r2SCAN+rVV10 run on Cr23C6 in Fm-3m, V substituting for Cr (12-fold site), 1 in 23 finished: density of states within about 0.4 eV of the Fermi level = 0.778 states/eV per atom
DFT-LDA run on TiIrSi in Pnma, neutral Ti-on-Ir antisite, 24-atom cell (remark: doubtful: the average over energy may be far from the value at the Fermi level itself, and can even change the other way) finished: density of states within about 0.4 eV of the Fermi level = 0.659 states/eV per atom
vdW-DF run on Y4Au5In in P4/mmm, tetragonal finished: density of states within about 0.4 eV of the Fermi level = 0.626 states/eV per atom
GGA-PBEsol run on Sr5Mg in R32, rhombohedral finished: density of states within about 0.4 eV of the Fermi level = 1.341 states/eV per atom
GGA-PBEsol run on BaRuPtO6 in P312, trigonal, Cu_i⁰, 27-atom cell finished: density of states within about 0.4 eV of the Fermi level = 0.429 states/eV per atom, spin polarisation near the Fermi level = 7.65 %, net spin moment of the cell = 5.007 μB, largest spin moment on one atom = 1.167 μB
GGA-PBEsol run on Pd6AuSn in P-6m2, hexagonal finished: density of states within about 0.4 eV of the Fermi level = 0.966 states/eV per atom
HSEsol run on Sr3Ta2TiO9 in P-3m1, neutral Ta vacancy, 30-atom cell finished: density of states within about 0.4 eV of the Fermi level = 0.252 states/eV per atom
r2SCAN+rVV10 run on gupeiite (Fe3Si) finished: density of states within about 0.4 eV of the Fermi level = 0.724 states/eV per atom, spin polarisation near the Fermi level = -40.39 %, largest spin moment on one atom = 2.651 μB [experiment: ordered moment 2.4 μB (for Fe)]
r2SCAN+SOC run on Ca2Rh4InSb3 in P-4m2, tetragonal, V_Sb⁰ (5-fold site), 30-atom cell finished: density of states within about 0.4 eV of the Fermi level = 0.550 states/eV per atom
r2SCAN meta-GGA run on D022 TaPd3 in I4/mmm finished: density of states within about 0.4 eV of the Fermi level = 0.370 states/eV per atom
GGA-PBEsol run on Sn5Ge7 in Cm, monoclinic finished: density of states within about 0.4 eV of the Fermi level = 0.106 states/eV per atom, shear modulus (Hill average) = 32.12 GPa, Young's modulus (Hill average) = 80.53 GPa, Poisson's ratio (Hill average) = 0.254, Vickers hardness (empirical estimate) = 4.850 GPa
r2SCAN meta-GGA run on ScHfRhZn in F-43m, cubic, Ni_Rh, 1 in 8 finished: density of states within about 0.4 eV of the Fermi level = 0.623 states/eV per atom
r2SCAN meta-GGA run on NiCu5In2 in P4/mmm, tetragonal, O_i⁰, 32-atom cell finished: density of states within about 0.4 eV of the Fermi level = 0.354 states/eV per atom
HSE06 hybrid DFT run on SnSi3CGe3 in R3m, rhombohedral finished: density of states within about 0.4 eV of the Fermi level = 0.021 states/eV per atom
r2SCAN+SOC run on Rh3Pd in P4/mmm, tetragonal, Ru_Rh (next to 12 Rh), 1 in 24 finished: density of states within about 0.4 eV of the Fermi level = 1.367 states/eV per atom
BEEF-vdW run on Ba2CaPt7B2 in C2/m, monoclinic, Pt_Ba⁰, 36-atom cell finished: density of states within about 0.4 eV of the Fermi level = 0.321 states/eV per atom
vdW-DF2 run on Ru2Co5Ni3 in P3m1 finished: density of states within about 0.4 eV of the Fermi level = 1.188 states/eV per atom, spin polarisation near the Fermi level = -33.19 %, largest spin moment on one atom = 1.679 μB
r2SCAN+rVV10 run on NiSi in Pmmn, orthorhombic, Fe_Ni, 1 in 16 finished: density of states within about 0.4 eV of the Fermi level = 0.236 states/eV per atom
HSE06 hybrid DFT run on LaPt2PdSi2 in C2/m, monoclinic, Al_Pt, 1 in 8 finished: density of states within about 0.4 eV of the Fermi level = 0.355 states/eV per atom
r2SCAN+SOC run on Pb2TiNbO6 in P4/mmm, tetragonal, Sb_Pb, 1 in 8 finished: density of states within about 0.4 eV of the Fermi level = 0.371 states/eV per atom
r2SCAN meta-GGA run on Cu2ZnPbS4 in Pmn2_1, orthorhombic finished: density of states within about 0.4 eV of the Fermi level = 0.380 states/eV per atom
HISS run on Rh3CoNi12 in P4/mmm (remark: doubtful: the cell isn't fully relaxed) finished: density of states within about 0.4 eV of the Fermi level = 0.307 states/eV per atom, spin polarisation near the Fermi level = -36.49 %, largest spin moment on one atom = 1.984 μB
r2SCAN+SOC run on CaMgZn2Al2 in P-3m1, trigonal, Ag_Zn, 1 in 12 finished: density of states within about 0.4 eV of the Fermi level = 0.352 states/eV per atom
GGA-PBEsol run on Ti3MoSi4 in Pm finished: density of states within about 0.4 eV of the Fermi level = 0.599 states/eV per atom